First-principles data

- BaNiC2O6 in R-3m: MACE-MPA-0 (machine-learned potential) (remark: not the ground state) B0 76 GPa
- AuZn₂Ga in P4/mmm, no. 123: PBEsol B0 101 GPa
- KLaCl4 in P4/mmm: LDA+SOC B0 36 GPa
- Mg3Cu2In2 in R-3m: r2SCAN B0 61 GPa
- C40 tantalum disilicide in P6₄22, no. 181: PBEsol B0 197 GPa [experimental value: bulk modulus = 192.5 GPa (295 K, resonant ultrasound spectroscopy)]
- Nb₃CAs in Cmcm, no. 63, at the lattice parameters of V₃CAs: r2SCAN B0 491 GPa
- ilmenite-type zinc metatitanate in R-3, no. 148: PET-OMat-S (machine-learned potential) B0 169 GPa
- YLiGa in C2/m, no. 12: PBEsol B0 53 GPa
- CrPt2Al4 in R-3m: MACE-MPA-0 (machine-learned potential) B0 152 GPa
- Ni7PdAl4 in Pm: MACE-MPA-0 (machine-learned potential) B0 165 GPa
- IrAsS in Pmn2₁, no. 31: PBEsol B0 180 GPa
- LiHg₂TlS₄ in I-42m, no. 121: PBEsol B0 45 GPa
- HfS (hafnium monosulfide) in P6₃/mmc, no. 194: PBEsol B0 164 GPa
- Ca2MgTe3 in Immm: r2SCAN B0 43 GPa
- Mg2Co3Ga in R-3m: SevenNet-l3i5 (machine-learned potential) B0 104 GPa
- Mo3Mg in Pm-3n, on the lattice of Mo3Zn: HISS B0 265 GPa
- ordered Mo₀.₅W₀.₅C in P-6m2, no. 187: HSE06 B0 408 GPa [experimental value: Mo0.5W0.5C (alloy, P-6m2): bulk modulus = 399.9 GPa (in situ high-pressure XRD)]
- HgZn4SSe4 in I-4m2: Stillinger-Weber (force field) B0 66 GPa
- MgIn₂SiN₄ in I-42m, no. 121: PBEsol B0 154 GPa
- 1T-tantalum(IV) telluride in P-3m1, no. 164: r2SCAN+rVV10 B0 34 GPa
- La₄Pt₂Pd₂As₃P in Cm, no. 8, Cm configuration: SevenNet-l3i5 (machine-learned potential) B0 95 GPa
- Mn4Co3Ni in P4/mmm: LDA B0 223 GPa
- Ag13In3 in Amm2: PBEsol B0 107 GPa
- Ti₈AgAuAl₆ in I4/mmm, no. 139: MACE-MPA-0 (machine-learned potential) B0 132 GPa
- Ba₃Zn₄Ge₂ in C2/m, no. 12: PET-MAD-S 1.6 (machine-learned potential) B0 38 GPa
- Nb₁₁Cr in Cmmm, no. 65: r2SCAN B0 178 GPa
- MgZrHg in P4/nmm, on the lattice of MgZrZn: PET-MAD-S 1.6 (machine-learned potential) (remark: doubtful: it relaxed to a cell whose proportions differ from the given one's by over 8%) B0 98 GPa
- Al2In6P2Sb5As in Cm: PET-OMAD-S (machine-learned potential) B0 49 GPa
- Fe₃IrSi₄ in R3, no. 146: PBEsol B0 235 GPa
- Sc₃Pd₂Zn₃Ga in P-6, no. 174: MACE-MPA-0 (machine-learned potential) B0 84 GPa
- Ir₄AgCu in Amm2, no. 38: PBEsol B0 279 GPa
- NaSr₂Ca₂B₃N₆ in Fmmm, no. 69: PBEsol B0 84 GPa